DFT results

crystal; symmetry; system; experiment; theory; remark; result
intermetallic K₂NaBi; No. 194; -; -; DFT (r2SCAN); -; volume 40 Å³/atom
Pb₄Hf₃RuO₁₂ (lead hafnium ruthenium oxide); No. 123; -; -; DFT (r2SCAN); -; density of states within about 0.4 eV of the Fermi level 0.221 states/eV per atom
FeCuSi (iron copper silicide); No. 63; -; -; hybrid DFT (HSE06); doubtful: it includes the strain energy of another functional's geometry; energy of formation 0.0 eV/atom
ordered Ta₀.₁₂₅Nb₀.₈₇₅; No. 139; -; -; DFT (PBEsol); -; volume 18 Å³/atom
intermetallic Nb₃Ru; No. 123; -; -; v2-sregTM; -; "density of states within about 0.2 eV of the Fermi level 0.547 states/eV per atom; mean Fermi velocity 5.495 10⁵ m/s"
orthorhombic Sr₂Ge; -; at the lattice parameters of Sr₂Si; -; MS2; -; theoretical smallest direct gap 0.554 eV
Hf₂TaSi₂ (hafnium tantalum silicide); No. 127; -; -; DFT (r2SCAN); -; energy of formation -0.8 eV/atom
intermetallic Hf₃Rh₂PdAl₃; No. 189; -; -; DFT (PBEsol); -; volume 17 Å³/atom
Hf4CrN4; I4/m; -; -; DFT (r2SCAN); -; "density of states within about 0.2 eV of the Fermi level 0.321 states/eV per atom; spin polarisation near the Fermi level 7.21 %; largest spin moment on one atom 2.264 μB"
intermetallic V₆MoFe; No. 123; -; -; LAK; doubtful: it includes the strain energy of another functional's geometry; energy of formation 0.0 eV/atom
intermetallic Fe₅Pb; No. 164; -; -; DFT (PBEsol); -; "density of states within about 0.2 eV of the Fermi level 0.678 states/eV per atom; spin polarisation near the Fermi level -21.74 %; largest spin moment on one atom 2.456 μB"
C₁₁H₇AuIN; No. 2; -; -; rVV10; -; lowest optical phonon at the zone centre (negative if imaginary) 22.56 cm⁻¹
intermetallic Li₆LaSc; No. 123; -; -; DFT (r2SCAN); -; volume 23 Å³/atom
Ti2Ir2Co2ZnAl; P-4m2; -; -; DFT (r2SCAN); -; "lattice constant a 4.229 Å; lattice constant c 5.971 Å; density 10.73 g/cm³; mean distance to the nearest neighbour 2.579 Å"
intermetallic NbAg₄; No. 87; -; -; PET-OMat-S (machine-learned potential); -; "elastic constant C44 44.17 GPa; Poisson's ratio (Hill average) 0.387; longitudinal speed of sound in a polycrystal 3.881 km/s; transverse speed of sound in a polycrystal 1.665 km/s; elastic Debye temperature 214.6 K"
ordered In₀.₅Sc₀.₅N; No. 187; -; -; DFT (r2SCAN); -; energy relative to the P-3m1 order with 50% unlike pairs 27.69 meV/atom
IrSiP; No. 31; biaxially strained by -0.75% in the (010) plane; -; DFT (r2SCAN); -; "energy relative to the unstrained cell 2.072 meV/atom; mean in-plane stress, positive in tension -2.877 GPa"
intermetallic NpSn₃; No. 221; -; ordered moment 0.29 μB (AuCu3 type, for Np, from Mössbauer effect, not neutrons); OFR2; -; "density of states within about 0.4 eV of the Fermi level 1.401 states/eV per atom; largest spin moment on one atom 3.876 μB"
intermetallic Pt₅Au; No. 123; -; -; DFT (r2SCAN); -; "lattice constant a 2.793 Å; lattice constant c 12.04 Å; density 20.73 g/cm³; mean distance to the nearest neighbour 2.783 Å"
Li₃PSe₄; No. 31; -2.4% (010) biaxial strain, out-of-plane dimension fixed; -; r2SCAN+D3(BJ); doubtful; mean electron mass 0.86 m_e
intermetallic MnNi₅; No. 189; biaxially strained by -2.25% in the (0001) plane; -; hybrid DFT (HSE06); doubtful; volume 11 Å³/atom
Zr₂Ti₂CN₃; No. 160; under uniaxial strain of +2.4% in the [0001] direction; -; WC; -; density of states within about 0.2 eV of the Fermi level 0.350 states/eV per atom
LaRuC2; Cmcm; +1.5% shear strain between [001] and [100]; -; BEEF-vdW; -; theoretical band gap 0.0 eV
VPd₅Si (vanadium palladium silicide); No. 123; -; -; LDA (VWN); -; net moment 0.2 μB/atom
ZnO (zinc oxide); -; biaxially strained by +1.2% in the (101̄0) plane; unstrained ZnO (P63mc): electron mass 0.29 m_e; DFT (PBEsol); -; mean electron mass 0.13 m_e
intermetallic Nb₂Fe₂In; No. 127; -; -; DFT (PBEsol); -; density of states within about 0.2 eV of the Fermi level 0.853 states/eV per atom
Bi₂Si₂O₇; No. 12; biaxially strained by -0.5% in the (001) plane; -; MACE-MPA-0 (machine-learned potential); -; volume 14 Å³/atom
Ga₂SiO₅; No. 62; at 9 gigapascals; -; HSE06+BSE; -; refractive index at 589 nm with excitons 1.802
ordered Ge₁.₂₅Si₁.₇₅C; No. 6; under uniaxial strain of -1% in the [001] direction; -; DFT (r2SCAN); -; "longest distance from Ge to its first shell of neighbours 2.384 Å; mean transverse strain 0.251 %"
WSnS2Se2; R3m; at 1.5 GPa; -; rev-vdW-DF2; -; volume 21 Å³/atom
ZrPtSi (zirconium platinum silicide); No. 62; -; volume 16.17 Å³/atom (295 K, diffraction); r2SCAN+SOC; -; volume 16 Å³/atom
intermetallic FePtPdCu; No. 216; -; -; hybrid DFT (HSE06); doubtful: it includes the strain energy of another functional's geometry; energy of formation -0.4 eV/atom